Simulation summary

At the G0W0 with the Bethe-Salpeter equation (from r2SCAN) level, NaSrLaBr6 (space group P3) shows a calculated G0W0+BSE optical gap of 5.87 eV, a G0W0-BSE energy of the first direct exciton of 5.94 eV and a calculated electron–hole binding energy counted in the optical gap E_opt of 0.83 eV.
At the G0W0 with the Bethe-Salpeter equation (from r2SCAN) level, CsBeVO4 (space group F-43m) (remark: estimated for the indirect exciton, with the direct one at 3.93 eV) shows a calculated G0W0+BSE optical gap of 3.78 eV.
At the G0W0 with the Bethe-Salpeter equation (from r2SCAN) level, SrS₂C₂N₂ (space group C2/m) shows a calculated G0W0+BSE optical gap of 4.60 eV, a G0W0-BSE energy of the first direct exciton of 4.70 eV and a calculated electron–hole binding energy counted in the optical gap E_opt of 1.37 eV.
According to G0W0 with the Bethe-Salpeter equation (from r2SCAN), RbKI₂O₆ (space group R3) has a calculated G0W0+BSE optical gap of 5.25 eV, a G0W0-BSE energy of the first direct exciton of 5.28 eV and a calculated electron–hole binding energy counted in the optical gap E_opt of 1.74 eV.
According to G0W0 with the Bethe-Salpeter equation (from r2SCAN), Ca₃LuB₃O₉ (space group Ama2) has a calculated G0W0+BSE optical gap of 6.38 eV and a calculated electron–hole binding energy counted in the optical gap E_opt of 0.65 eV.
According to G0W0 with the Bethe-Salpeter equation (from r2SCAN), KNa4Cl5 (space group I4/m) has a calculated G0W0+BSE optical gap of 7.62 eV, a G0W0-BSE energy of the first direct exciton of 7.62 eV and a calculated electron–hole binding energy counted in the optical gap E_opt of 0.98 eV.
According to G0W0 with the Bethe-Salpeter equation (from r2SCAN), rhombohedral TiBaO₃ (space group R3m) (remark: estimated for the indirect exciton, with the direct one at 4.22 eV) has a calculated G0W0+BSE optical gap of 3.82 eV. Experimentally, TiBaO3 (P4mm) has a band gap of 3.3 eV.
At the G0W0 with the Bethe-Salpeter equation (from r2SCAN) level, TiCs₂OF₄ (space group P4mm) shows a calculated G0W0+BSE optical gap of 4.25 eV, a G0W0-BSE energy of the first direct exciton of 4.26 eV and a calculated electron–hole binding energy counted in the optical gap E_opt of 3.41 eV.
At the G0W0 with the Bethe-Salpeter equation (from r2SCAN) level, MoO₃ (space group R3c) (remark: estimated for the indirect exciton, with the direct one at 3.49 eV) shows a calculated G0W0+BSE optical gap of 3.39 eV. Experiment gives MoO3 (orthorhombic alpha-MoO3, Pnma) a band gap of 3.2 eV.
According to G0W0 with the Bethe-Salpeter equation (from r2SCAN), MoCsAsO₆ (space group Ima2) has a calculated G0W0+BSE optical gap of 3.22 eV, a G0W0-BSE energy of the first direct exciton of 3.22 eV and a calculated electron–hole binding energy counted in the optical gap E_opt of 0.58 eV.
At the G0W0 with the Wannier-Mott model (from r2SCAN) level, W₂PSe₄Cl₃ (space group R3) (remark: with the binding by the Wannier-Mott model) shows a calculated G0W0+BSE optical gap of 1.95 eV.